Calculated properties

compound & symmetry & case & functional & remark & result & measured \\
\hline
PdNi7 & P4/mmm & - & PET-OMat-S (machine-learned potential) & - & stiffness matrix element C44 120.2 GPa; Poisson's ratio (Voigt–Reuss–Hill average) 0.311 & - \\
(110) FrCdI$_3$ surface & C2/m & 17.4 Å film & MS1 & - & theoretical minimum vertical band gap 3.427 eV & - \\
Ta$_3$B$_4$ & Immm & Fe$_\text{Ta}$ center (7-fold site), 1 in 15 & hybrid DFT (HSE06) & doubtful: it includes the strain energy of another functional's geometry & ΔE$_{sub}$ 1.9 eV & - \\
(11$\bar{2}$0) InGa$_3$N$_2$Sb$_2$ surface & R3m & 9.5 Å film & BEEF-vdW & doubtful: it includes the strain energy of another functional's geometry & surface energy -0.1 J m-2 & - \\
CaZnP & C2/m & - & PET-OMat-S (machine-learned potential) & - & G$_H$ 28.42 GPa; Hill Young's modulus E$_H$ 72.86 GPa; Poisson's ratio (Voigt–Reuss–Hill average) 0.282; speed of sound (longitudinal, polycrystalline) 5.164 km/s; transverse elastic wave velocity in the polycrystal 2.847 km/s; Debye temperature from elastic wave velocities 339.5 K & - \\
Ba$_2$CaAg$_2$S$_4$ & C2/m & - & MACE-MPA-0 (machine-learned potential) & - & G$_H$ 20.38 GPa; Hill Young's modulus E$_H$ 53.17 GPa; Poisson's ratio (Voigt–Reuss–Hill average) 0.304; speed of sound (longitudinal, polycrystalline) 3.881 km/s; transverse elastic wave velocity in the polycrystal 2.058 km/s; Debye temperature from elastic wave velocities 233.4 K & - \\
TaNbAgS$_4$ & - & 2D sheet & DFT-PBEsol & doubtful & electron work function 5.8 eV & - \\
Y$_4$ZnGa$_3$ & Pmm2 & Si$_\text{Ga}$ center (site 3 of 3), 1 in 12 & DFT (r2SCAN) & - & lattice parameter a 4.065 Å; b lattice parameter 4.295 Å; c-axis lattice parameter 10.90 Å; average nearest-neighbor distance at the 2-coordinate dopant site 2.555 Å; relative change in volume per atom -0.580 % & - \\
MgFe$_6$Ge$_4$ & - & (0001) thin film, about 13 Å thick (on the ordered crystal's own axes), with Pb for the outermost Ge & hybrid DFT (HSE06) & - & density of states within about 0.2 eV of the Fermi energy 0.321 states/eV per atom; near-E$_F$ spin polarization 7.33 %; largest local magnetic moment (spin contribution) 2.975 μB & - \\
bixbyite La$_2$O$_3$ & - & K$_\text{La}$ center (site 1 of 2), 1 in 16 & hybrid DFT (HSE06) & doubtful: it includes the strain energy of another functional's geometry & ΔE$_{sub}$ 10.4 eV & - \\
(001) ZnO surface & Pnma & 7.8 Å film & DFT-PBEsol & - & conduction band minimum below the vacuum level 4.1 eV & ZnO (P63mc): electron affinity 4.5 eV \\
(11$\bar{2}$0) TaFeB$_4$ surface & P6/mmm & 6.2 Å film & DFT-PBEsol & - & electron work function 4.6 eV & - \\
orthorhombic AgCNS & - & Se$_\text{Ag}$ center, 1 in 8 & optB88-vdW & - & theoretical largest E$_g$ near the Fermi energy 2.121 eV; theoretical HOMO-LUMO gap 0.052 eV & AgCNS (C2/c): band gap 3.4 eV (powder, nanostructure, diffuse reflectance) \\
NiRhF6 & R-3 & O substituting for F, 4.17% O & optB88-vdW & - & theoretical HOMO-LUMO gap 0.000 eV & - \\
BaCa$_6$ & R$\bar{3}$ & - & optB86b-vdW & doubtful: it includes the strain energy of another functional's geometry & formation energy per atom 0.0 eV/atom & - \\
BaPdSiGe2 & I4mm & In substituting for Ge, 1 in 10 & SevenNet-0 (machine-learned potential) & - & ΔE$_{sub}$ 0.1 eV & - \\
θ-Al$_2$Cu & I4/mcm & - & DFT-PBEsol & - & cell volume per atom 15 Å³/atom & volume 14.96 Å³/atom (diffraction) \\
MnSn & P6/mmm & (10-11) surface, 10.6 Å film & DFT (r2SCAN) & - & net spin moment 1.6 Bohr magnetons per atom & - \\
(100) V$_8$Au surface & I4/mmm & 17.7 Å film & r2SCAN+SOC & doubtful: a missing or small moment may come from starting with too little spin, or none & electron work function 3.9 eV & - \\
Ga$_2$Al$_6$N$_5$P$_3$ & Cm & Ge$_\text{P}$ center (site 1 of 3), 1 in 9 & DFT (r2SCAN) & - & lattice parameter a 5.813 Å; b lattice parameter 3.357 Å; c-axis lattice parameter 22.89 Å; average nearest-neighbor distance at the 4-coordinate dopant site 2.314 Å; relative change in volume per atom 0.132 % & - \\
(010) YHOSe surface & P2$_1$/m & 5.9 Å film & DFT-PBEsol & - & theoretical VBM–CBM gap 2.4 eV & - \\
Ba$_2$NiCu & R3m & neutral v$_\text{Ba}$ center (site 2 of 2), 28-atom cell, from the pure elements & DFT (LDA) & doubtful: it includes the strain energy of another functional's geometry & E$_{form}$ 2.1 eV & - \\
(100) V$_5$Pd surface & C2/m & 13.3 Å film & DFT-PBEsol & - & electron work function 4.0 eV & - \\
Cs2MgCdSbAs & I212121 & - & DFT-PBEsol & - & cell volume per atom 33 Å³/atom & - \\
Y$_2$Pt$_3$CuGe$_4$ & C222 & - & DFT (LDA) & - & density of states within about 0.4 eV of the Fermi energy 0.430 states/eV per atom & - \\
Sr$_4$MgZnSb$_4$ & Cm & - & hybrid DFT (HSE06) & - & lattice parameter a 17.71 Å; b lattice parameter 4.715 Å; c-axis lattice parameter 7.982 Å; mass density 4.622 g/cc; mean nearest-neighbour (NN) spacing 3.018 Å; cell angle beta (conventional cell) 90.94 degrees & - \\
Pd$_4$Ni & I4/mmm & - & SevenNet-0 (machine-learned potential) & - & softest optical mode frequency at q = 0 (negative if unstable) 77.84 cm⁻¹ & - \\
CoAg$_3$Cu$_2$ & C2/m & - & DFT (r2SCAN) & - & lattice parameter a 9.050 Å; b lattice parameter 2.801 Å; c-axis lattice parameter 7.493 Å; mass density 9.688 g/cc; mean nearest-neighbour (NN) spacing 2.598 Å; cell angle beta (conventional cell) 113.1 degrees & - \\
SrPd$_2$GaSi & P4/nmm & neutral v$_\text{Pd}$ center (4-fold site), 40-atom cell & r2SCAN+SOC & - & density of states within about 0.4 eV of the Fermi energy 0.527 states/eV per atom & - \\
Sc4Co3Ga & P4/mmm & neutral Co vacancy (site 1 of 2), 32-atom cell & PBEsol+DMFT & - & long-time d-shell moment in the paramagnet (maximum over sites) 0.333 μB; largest unscreened (instantaneous) d-shell local moment 1.437 μB & - \\
Ga2AlP2Sb & Cm & (010) surface, 6.0 Å film & PBEsol+D3(BJ) & - & IP 5.3 eV & - \\
CaPd4Sn2 & I4/mcm & (101) surface, 11.6 Å film & PET-OMat-S (machine-learned potential) & - & surface energy 1.0 J m-2 & - \\